First-principles data

We ran revPBE on TaW3 in Fm-3m and found that its V/N is 17 Å³ per atom.
We ran WC on PbGeO4 in Cmmm and found that its computed E_gap is 0.0 eV.
When B2 cobalt monoaluminide is calculated with EAM (force field), the V/N is 13 Å³ per atom.
We ran PBEsol on GaAl3Sb2As2 in Pm (remark: without LO-TO splitting) and found that its highest optical phonon frequency at Γ is 347 1/cm.
We ran MACE-MPA-0 (machine-learned potential) on InAlPSb in R3m (P = 3 GPa) and found that its polycrystalline shear modulus in the Voigt-Reuss-Hill approximation is 25.84 GPa, its Young's modulus (Voigt–Reuss–Hill average) is 69.52 GPa, its elastic stiffness constant C11 is 116.8 GPa, its elastic stiffness constant C12 is 59.30 GPa, its elastic stiffness constant C13 is 48.34 GPa and its elastic stiffness constant C33 is 128.1 GPa.
We ran PBE on PrAlO2S in P4/mmm (fixed PrTiO2S cell) (remark: doubtful) and found that its N(E) within ~0.2 eV of EF is 1.363 states/eV per atom.
We ran PBEsol on ordered Ga0.5Al0.5N in Pmn21 (P = 6 GPa) (remark: without LO-TO splitting) and found that its highest optical phonon frequency at Γ is 741 1/cm.
When Ba2TiVS6 in P-3m1 (-1.5% (11-20) biaxial strain) is calculated with LDA, the V/N is 20 Å³ per atom.
We ran PBE on Ti2CoCu in P4/mmm (remark: doubtful: it includes the strain energy of another functional's geometry) and found that its formation energy per atom is -0.2 eV/atom.
When rock-salt zirconium(IV) carbide in Fm-3m is calculated with r2SCAN+rVV10, the V/N is 13 Å³ per atom. Measurements on ZrC (Fm-3m) find a volume of 12.98 Å³/atom (298 K, diffraction).
When WMoSe2Te2 in P-6m2 is calculated with PBE+D3(BJ), the formation energy per atom is -0.4 eV/atom.
We ran EAM (force field) on Co3Ag2Cu in P3m1 and found that its V/N is 13 Å³ per atom.
We ran LDA on Mo2SSe2Te in P3m1 (+0.5% biaxial strain in the (0001) plane) and found that its E(ε) − E(0) is 0.713 meV per atom and its mean biaxial stress (tension positive) is 1.128 GPa.
When ordered Ge0.1Si0.9 in R3m (ε = +1.6% along [0001], all other strain components zero) is calculated with PBEsol, the E(ε) − E(0) is 3.109 meV per atom and the axial stress under uniaxial loading (tensile positive) is 2.997 GPa.
When BAs (boron monoarsenide) in P63/mmc is calculated with LDA, the lowest Γ-point phonon frequency excluding acoustic modes (imaginary reported as negative) is 26.20 1/cm.
When GeSb4S4 in P-3m1 is calculated with LDA, the bulk modulus B0 is 52 GPa.
We ran PET-MAD-S 1.6 (machine-learned potential) on Cs2AuAsI6 in P4/mmm (P4/mmm site ordering, fraction of unlike pairs = 67%) and found that its relative energy vs. Fm-3m ordering is 3.281 meV per atom.
We ran HSE06@PBE on rock-salt potassium iodide (ε = -1.5% along [110], all other strain components zero) and found that its computed E_gap is 4.9 eV. Experiment gives unstrained KI (rocksalt, Fm-3m) a band gap of 6.3 eV (80 K, direct, Γ15(3/2)-Γ1 interband threshold, optical absorption).
When CuBiS2 in P3m1 is calculated with rev-vdW-DF2, the volumetric mass density is 5.980 g/cm3, the average nearest-neighbor distance is 2.412 Å, the a is 3.887 Å, the lattice parameter c is 7.144 Å and the mean Cu-site bond distance (CN = 4) is 2.292 Å. As measured, CuBiS2 (emplectite, Pnma) has a density of 6.38 g/cm³.
When wurtzite zinc monoxide is calculated with PBE, the lowest Γ-point phonon frequency excluding acoustic modes (imaginary reported as negative) is 92.39 1/cm.
We ran PBE0@PBE on wurtzite AlP in P63mc and found that its computed E_gap is 3.3 eV. When AlP (phase not stated) is measured, the band gap is 2.5 eV (rounded value).
We ran PBEsol on Fe4Co5Pt in Cmmm and found that its a is 2.797 Å, its lattice parameter b is 4.120 Å, its lattice parameter c is 19.93 Å, its volumetric mass density is 10.31 g/cm3, its average nearest-neighbor distance is 2.394 Å and its shortest Fe–neighbor distance in the first coordination shell is 2.366 Å.
We ran PBE+D3(BJ) on W3ReSe8 in P-6m2 and found that its V/N is 20 Å³ per atom.
We ran PBEsol on Fe2Co in Fmmm (-0.75% (010) biaxial strain) and found that its V/N is 11 Å³ per atom.
We ran PBE on CaMg2Bi2 in P-3m1 and found that its V/N is 31 Å³ per atom. Experiment gives CaMg2Bi2 (P-3m1) a volume of 29.76 Å³/atom (diffraction).
When Sr3FeN3 in P63/m is calculated with SCAN, the N(E) within ~0.4 eV of EF is 0.144 states/eV per atom and the largest atomic spin magnetic moment is 1.864 μB.
We ran PBE on LaBi2ScO6 in R3 and found that its computed min. direct gap is 3.128 eV.
When CaHfNi2C2 in P-4m2 (biaxially strained by -3% in the (001) plane, cell otherwise fixed) is calculated with AM05, the N(E) within ~0.2 eV of EF is 0.398 states/eV per atom, the E(ε) − E(0) is 36.50 meV per atom and the mean biaxial stress (tension positive) is -14.82 GPa.
When YAl2N3 in P3m1 is calculated with LDA, the computed E_gap is 2.3 eV.
When RuCo2 in Amm2 is calculated with MS2 (remark: doubtful: the cell isn't fully relaxed), the N(E) within ~0.2 eV of EF is 1.117 states/eV per atom, the spin polarization near EF is -4.46 % and the largest atomic spin magnetic moment is 1.831 μB.
When CoRuSi2 in P4mm is calculated with PBEsol (remark: doubtful: it includes the strain energy of another functional's geometry), the formation energy per atom is -0.5 eV/atom.
When GeHf2N4 in Pm is calculated with PET-OMat-S (machine-learned potential), the bulk modulus B0 is 121 GPa.